Task: estimate the DFT-HSE06 result for MoPt2-type VPt2.
Answer: volume 14.6 Å³/atom
When it is measured, the volume is 14.39 Å³/atom (diffraction).

Task: estimate the MS2 result for TlAgTe2 (space group I-4m2).
Answer: volume 27.6 Å³/atom
As measured, TlAgTe2 (I-4m2) has a volume of 29.23 Å³/atom (diffraction).

Q: What does BLYP give for Bi4Si3O12 (space group I-43d)?
A: The volume is 15.7 Å³/atom.
In experiments on it, the volume is 14.32 Å³/atom (diffraction).

Q: What does rev-vdW-DF2 give for Cs2Ag2TiS4 (space group P42/mcm)?
A: The volume is 27.3 Å³/atom.
In the lab, Cs2Ag2TiS4 (P42/mcm) shows a volume of 27.35 Å³/atom (153 K, diffraction).

Q: What does AFQMC give for parascandolaite (KMgF3) (on the r2SCAN structure) (remark: in a supercell of 10 atoms, carried to the infinite crystal by the RPA)?
A: The volume is 12.7 Å³/atom.
As measured, KMgF3 (Pm-3m) has a volume of 12.70 Å³/atom (diffraction).

Q: What does HSE06+D3 give for AlB2-type CrB2 (space group P6/mmm)?
A: The volume is 7.7 Å³/atom.
In the lab, CrB2 (P6/mmm) shows a volume of 7.82 Å³/atom (diffraction).

Task: estimate the rVV10 result for SrCd2Sb2 (space group P-3m1).
Answer: volume 31.7 Å³/atom
Experiment gives it a volume of 30.04 Å³/atom (diffraction).

Q: What does revPBE give for perovskite RbMnF3?
A: The volume is 16.7 Å³/atom.

Task: estimate the rev-vdW-DF2 result for Bi12SiO20 (space group I23).
Answer: volume 15.8 Å³/atom
When it is measured, the volume is 15.63 Å³/atom (diffraction).

Q: What does DFT (LDA) give for ferroelectric LiNbO3 (space group R3c)?
A: The volume is 10.2 Å³/atom.
When LiNbO3 (R3c) is measured, the volume is 10.62 Å³/atom (293 K, diffraction).

Task: estimate the MS2 result for colquiriite LiCaAlF6.
Answer: volume 11.6 Å³/atom
Measurements on LiCaAlF6 (P-31c) find a volume of 11.57 Å³/atom (diffraction).

Task: estimate the rVV10 result for hcp Ho (space group P63/mmc).
Answer: volume 31.3 Å³/atom
As measured, Ho (P63/mmc) has a volume of 31.12 Å³/atom (diffraction).

Q: What does AM05 give for bct In?
A: The volume is 25.6 Å³/atom.
In experiments on it, the volume is 25.49 Å³/atom (diffraction).

Q: What does r2SCANh give for L12 Zr3Al?
A: The volume is 20.9 Å³/atom.
In the lab, Zr3Al (Pm-3m) shows a volume of 21.18 Å³/atom (diffraction).

Q: What does HSEsol give for ZrCl3 (space group P63/mcm)?
A: The volume is 29.6 Å³/atom.
Experimentally, ZrCl3 (C2/m) has a volume of 40.84 Å³/atom (diffraction).

Task: estimate the HSEsol result for Cs2MgSn3Se8 (space group P212121).
Answer: volume 33.6 Å³/atom
When Cs2MgSn3Se8 (P212121) is measured, the volume is 33.29 Å³/atom (293 K, diffraction).

Task: estimate the r2SCAN+D4 result for CsCl-type NH4Cl (space group P-43m).
Answer: volume 9.2 Å³/atom

Q: What does DFT-HSE06 give for B11 TiAg?
A: The volume is 17.3 Å³/atom.
Measurements on TiAg (P4/mmm) find a volume of 17.17 Å³/atom (diffraction).

Q: What does HSE06+D3 give for alunite (KAl3(SO4)2(OH)6)?
A: The volume is 9.1 Å³/atom.
As measured, it has a volume of 9.32 Å³/atom (diffraction).

Task: estimate the SCAN result for Pd2ZrSn (space group Fm-3m).
Answer: volume 17.7 Å³/atom

Task: estimate the HSEsol result for Sr4V2O4(Se2O5)(SeO3)4 (space group Fdd2).
Answer: volume 14.7 Å³/atom
Experimentally, it has a volume of 14.90 Å³/atom (296 K, diffraction).

Task: estimate the AM05 result for B20 MnSi.
Answer: volume 11.1 Å³/atom
Measurements on it find a volume of 11.82 Å³/atom (diffraction).

Q: What does BLYP give for CdSc2S4 (space group Fd-3m)?
A: The volume is 23.7 Å³/atom.

Q: What does revPBE+D3 give for PbFeO(BO3) (space group Pnma) (remark: D3 may have made this false)?
A: The volume is 12.4 Å³/atom.
As measured, it has a volume of 12.39 Å³/atom (293 K, diffraction).